compound; space group; system; experiment; theory; remark; electron affinity (EA) [eV]
tetragonal STO; -; (100) surface plane, film thickness 11.1 Å; SrTiO3 (Pm-3m): electron affinity = 3.9 eV; r²SCAN; -; 3.6
trigonal magnesium phosphide; P-3m1; (0001) surface plane, film thickness 13.0 Å; -; LAK; -; 1.7
orthorhombic Pb3Se2Te; Immm; (100) surface plane, film thickness 4.5 Å; -; PW91; -; 3.3
AlCl3; C2/m; sheet, 1 layer; -; r2SCAN+rVV10; -; 2.0
ScTaO4; C2/c; (010) surface, 5.4 Å film; -; GGA-PBE; -; 2.7
monoclinic Mo2S3Se; P2/m; two-dimensional crystal, layer number N = 1; -; PBE+D3(BJ); doubtful; 3.8
4H-tin disulfide; -; two-dimensional crystal, 2L; SnS2 (P-3m1): electron affinity = 4.16 eV (single crystal, 300 K, slight surface contamination, possible band bending, XPS and IPES); TPSS; -; 5.2
2H-molybdenum ditelluride; P6_3/mmc; two-dimensional crystal, 2L; MoTe2 (P63/mmc): electron affinity = 4.14 eV (film, 5.6 nm, UPS valence edge combined with the Tauc gap); optB88-vdW; -; 4.0